First-principles data

Q: What does PBEsol give for Pd8Zn3 (space group C2/m)?
A: The electronic density of states near the Fermi level (within about 0.4 eV) is 0.784 states/eV per atom.

Q: What does PET-OMat-S (machine-learned potential) give for Mg3HgTeSe3 (space group Ima2, orthorhombic)?
A: The G_VRH is 14.25 GPa, the VRH Young's modulus is 38.29 GPa, the highest Γ-point phonon frequency of the simulation cell is 298.1 cm-1, the total energy with respect to the R3m-ordered phase is 3.243 meV/atom, the νH is 0.343 and the isotropic aggregate VP is 3.649 km/s.

Task: estimate the r2SCAN result for SrCaPd2Ga4Si2 (space group C2, monoclinic).
Answer: ΔEf -0.61 eV per atom

Task: estimate the LDA result for D019 Fe3Ge (uniaxial ε_[0001] = +2.4%, ε⊥ = 0).
Answer: electronic density of states near the Fermi level (within about 0.2 eV) 0.935 states/eV per atom, spin polarization near the Fermi level -21.17 % and maximum atom-resolved spin moment 2.025 μ_B
As measured, unstrained Fe3Ge (hexagonal kagome, Mn3Sn type, P63/mmc) has an ordered moment of 2 μB (for Fe).

Q: What does PBEsol give for Y3InS6 (space group Cmc2_1, orthorhombic)?
A: The ΔEf is -1.75 eV per atom.

Task: estimate the HSE06 result for BePbHgSe3 (space group Cm, monoclinic).
Answer: mean bond length between the Pb site and its 4 nearest neighbours 2.957 Å

Task: estimate the MACE-MPA-0 (machine-learned potential) result for InGa3As3Sb (space group R3m) (remark: without LO-TO splitting).
Answer: highest-frequency Γ mode without LO–TO splitting 238 cm-1

Task: estimate the HSE06 result for ScSbGa2O6 (space group R3) (remark: doubtful: it includes the strain energy of another functional's geometry).
Answer: ΔEf -2.12 eV per atom

Q: What does r2SCAN give for NiFe2Se4 (space group C2/m, monoclinic) (-0.75% (001) biaxial strain) (remark: doubtful)?
A: The lattice parameter c is 6.258 Å, the crystal density is 6.559 g cm⁻³, the mean nearest-neighbour distance is 2.465 Å, the minimum distance from Fe to its nearest neighbors is 2.444 Å and the maximum distance from Fe to its first-shell neighbors is 3.014 Å.

Q: What does r2SCAN give for ScInPbBr6 (space group P312, trigonal)?
A: The electron band mass is 3.28 m_0.

Task: estimate the r2SCAN result for Ni5Ag3 (space group Cmmm, orthorhombic).
Answer: crystal density 9.854 g cm⁻³, mean nearest-neighbour distance 2.588 Å, unit-cell edge length a 7.443 Å, unit-cell edge length b 7.591 Å, lattice parameter c 3.681 Å and mean bond length between the Ag site and its 12 nearest neighbours 2.650 Å

Task: estimate the MACE-MPA-0 (machine-learned potential) result for Na6CrFeSi2C2O14 (space group Pm, monoclinic) ([010]–[100] shear strain: +0.75%) (remark: not the ground state).
Answer: energy relative to the unstrained structure 0.065 meV/atom and shearing stress 0.231 GPa

Q: What does PBEsol give for Np2Ni2In (space group P4/mbm) (remark: not the ground state)?
A: The electronic density of states near the Fermi level (within about 0.2 eV) is 3.122 states/eV per atom, the spin polarization near the Fermi level is 77.34 % and the maximum atom-resolved spin moment is 3.145 μ_B.

Task: estimate the HSE06 result for CsAuHgO2 (space group Cmme).
Answer: calculated direct gap Eg,dir 1.992 eV

Task: estimate the TPSS result for ε-Au3In.
Answer: calculated energy band gap 0.00 eV

Q: What does HSE06 give for Cu3As2O8 (space group P-1, triclinic) (remark: not the ground state)?
A: The volume is 12.3 Å3/atom.
As measured, Cu3As2O8 (P21/c) has a volume of 11.89 Å³/atom (diffraction).

Task: estimate the vdW-DF result for InAl2Ga2Sb3As2 (space group Cm, monoclinic) (remark: doubtful: the gap is so narrow that the bands may be crossed or inverted).
Answer: calculated direct gap Eg,dir 0.097 eV

Task: estimate the DD-r2SCANH result for Pb2MgSe3 (space group Immm, orthorhombic) (+2% (001) biaxial strain).
Answer: calculated direct gap Eg,dir 1.723 eV

Task: estimate the HSE12s result for Fe2Pt3Pd7 (space group C2/m) (+3.6% shear strain between [010] and [100]).
Answer: calculated energy band gap 0.00 eV

Task: estimate the PBEsol result for Mg2Cd4Se2S3Te (space group Cm, monoclinic) ([100]–[010] shear strain: +1.8%).
Answer: calculated direct gap Eg,dir 0.799 eV

Q: What does PBEsol give for MnAuSe4 (space group P2/m, monoclinic) (up-up-down spin configuration)?
A: The electronic density of states near the Fermi level (within about 0.4 eV) is 0.475 states/eV per atom, the spin polarization near the Fermi level is -11.13 %, the maximum atom-resolved spin moment is 2.249 μ_B and the ΔE vs. the calculation with initially parallel spins is 65.09 meV per Mn atom.

Task: estimate the HSE06+D3(BJ) result for Ti2SSeTe2 (space group R3m, rhombohedral).
Answer: calculated energy band gap 0.75 eV

Q: What does PBEsol give for Fe3ZnCd2 (space group P4/mmm)?
A: The G_VRH is 57.84 GPa, the VRH Young's modulus is 151.6 GPa, the C11 is 256.2 GPa, the C12 is 55.78 GPa, the C13 is 104.9 GPa and the C33 is 162.9 GPa.

Q: What does r2SCAN give for BaMoF6 (space group R-3, rhombohedral) (remark: doubtful: the average over energy may be far from the value at the Fermi level itself, and can even change the other way)?
A: The electronic density of states near the Fermi level (within about 0.2 eV) is 0.995 states/eV per atom.

Task: estimate the optB86b-vdW result for LiLuPtGe (space group F-43m, cubic) (lattice fixed to that of LiLuNiGe).
Answer: bulk elastic modulus 180 GPa

Q: What does optB86b-vdW give for Mg4LaIn3 (space group P4/mmm)?
A: The ΔEf is -0.24 eV per atom.

Q: What does r2SCAN give for Ag3Mn3VTe8 (space group R-3m, rhombohedral)?
A: The electronic density of states near the Fermi level (within about 0.4 eV) is 0.426 states/eV per atom, the spin polarization near the Fermi level is 71.46 %, the G_VRH is 17.04 GPa, the VRH Young's modulus is 45.82 GPa, the C11 is 74.61 GPa and the C12 is 31.85 GPa.

Q: What does r2SCAN give for La2Pt4InSi3 (space group P-4m2, tetragonal) (-1% (001) biaxial strain)?
A: The volume is 19.2 Å3/atom.

Q: What does r2SCAN give for Mg4SeSTe2 (space group P1, triclinic)?
A: The ΔEf is -1.27 eV per atom.

Q: What does PBEsol give for WTi2SiC4 (space group P3m1)?
A: The electronic density of states near the Fermi level (within about 0.2 eV) is 0.328 states/eV per atom.

Task: estimate the r2SCAN result for Rb2Li2HfTe4 (space group C2/m, monoclinic).
Answer: volume 31.6 Å3/atom

Q: What does LDA give for ZnSe (zinc selenide) (space group P4_2/mnm, tetragonal) (+1.5% (100) biaxial strain, out-of-plane dimension fixed)?
A: The electron band mass is 0.09 m_0.
As measured, unstrained ZnSe (F-43m) has an electron mass of 0.141 m_e (cyclotron mass at 117 meV photon energy, cyclotron resonance).